## alpha-quartz O2Si [P3121, no. 152]
rev-vdW-DF2 results
G_VRH: 41.84 GPa
modulus of elasticity (Hill average): 96.20 GPa
stiffness matrix element C11: 83.62 GPa
stiffness matrix element C12: 20.53 GPa
stiffness matrix element C13: 22.26 GPa
observed: shear modulus = 45 GPa (quartz, isotropic polycrystalline average), Young's modulus = 95.6 GPa (single crystal, Hill average of measured single-crystal constants), C11 = 86 GPa (quartz, single crystal, adiabatic), C12 = 7.04 GPa (α-quartz, single crystal, constant electric field), C13 = 11.9 GPa (quartz, single crystal, 293 K)

## HgPbTe4Zn2 [Cm, no. 8]
PET-OMat-S (machine-learned potential) results
G_VRH: 8.74 GPa
modulus of elasticity (Hill average): 23.29 GPa
VRH Poisson's ratio: 0.332
aggregate compressional wave velocity V_P: 2.336 km s⁻¹
polycrystalline shear wave velocity: 1.171 km s⁻¹
θ_D from the mean sound velocity: 120.5 K

## HgLi4Rh2Si [R3m, no. 160]
PET-OMAD-S (machine-learned potential) results
G_VRH: 28.79 GPa
modulus of elasticity (Hill average): 77.93 GPa
stiffness matrix element C11: 154.6 GPa
stiffness matrix element C12: 70.40 GPa
stiffness matrix element C13: 48.73 GPa
stiffness matrix element C33: 154.0 GPa

## 4H-C
Tersoff (force field) results
G_VRH: 574.3 GPa
modulus of elasticity (Hill average): 1189 GPa
stiffness matrix element C11: 1220 GPa
stiffness matrix element C12: 59.79 GPa
stiffness matrix element C13: -1.72 GPa
stiffness matrix element C33: 1282 GPa
observed: C (diamond, Fd-3m): shear modulus = 532.6 GPa (single crystal, GHz-ultrasonic interferometry), Young's modulus = 1141 GPa

## CoNi4Si10 [Immm, no. 71]
PET-OMat-S (machine-learned potential) results
G_VRH: 44.82 GPa
modulus of elasticity (Hill average): 121.8 GPa

## GeSi [Cm, no. 8]
DFT (PBEsol) results
G_VRH: 55.73 GPa
modulus of elasticity (Hill average): 136.2 GPa
VRH Poisson's ratio: 0.222
empirically predicted hardness H_V: 8.415 GPa
aggregate compressional wave velocity V_P: 6.327 km s⁻¹

## Co8Nb3Ti [P-4m2, no. 115]
PET-OMat-S (machine-learned potential) results
G_VRH: 108.7 GPa
modulus of elasticity (Hill average): 276.1 GPa
stiffness matrix element C11: 352.6 GPa
stiffness matrix element C12: 107.2 GPa
stiffness matrix element C13: 139.9 GPa
stiffness matrix element C33: 319.3 GPa

## AsB2In4P5 [Pm, no. 6]
PET-OMAD-S (machine-learned potential) results
G_VRH: 41.49 GPa
modulus of elasticity (Hill average): 106.2 GPa

## AgCuTi2 [P4mm, no. 99]
MACE-MPA-0 (machine-learned potential) results
G_VRH: 38.67 GPa
modulus of elasticity (Hill average): 103.7 GPa
stiffness matrix element C11: 159.4 GPa
stiffness matrix element C12: 104.0 GPa
stiffness matrix element C13: 102.8 GPa
stiffness matrix element C33: 101.7 GPa

## Si11Sn [Cm, no. 8]
MACE-MPA-0 (machine-learned potential) results
G_VRH: 48.16 GPa
modulus of elasticity (Hill average): 121.6 GPa

## Ca [Fm-3m, no. 225], at a pressure of 8 GPa
MACE-MPA-0 (machine-learned potential) results
G_VRH: 11.23 GPa
modulus of elasticity (Hill average): 30.80 GPa
stiffness matrix element C11: 42.67 GPa
stiffness matrix element C12: 38.53 GPa
stiffness matrix element C44: 28.27 GPa
observed: Ca (fcc, Fm-3m) at ambient pressure: Young's modulus = 21 GPa; Ca (α (A1), Fm-3m) at ambient pressure: shear modulus = 7.9 GPa (298 K)

## wurtzite CdSe [P63mc]
r²SCAN+rVV10 results
G_VRH: 13.94 GPa
modulus of elasticity (Hill average): 38.52 GPa
stiffness matrix element C11: 73.57 GPa
stiffness matrix element C12: 47.59 GPa
stiffness matrix element C13: 40.40 GPa
observed: shear modulus = 15.29 GPa (polycrystal, 295 K, from pulse-echo speeds of sound), Young's modulus = 50 GPa, C11 = 70.46 GPa (hexagonal, single crystal, 298 K), C12 = 45.2 GPa (single crystal, 298 K), C13 = 39.3 GPa (hexagonal, point group 6mm, single crystal)